Simulation summary

Calculations on strontium difluoride (P-62m) with r2SCAN+rVV10 yield a volume of 14.3 Å³/atom. Measurements on SrF2 (Fm-3m) find a volume of 15.54 Å³/atom (diffraction).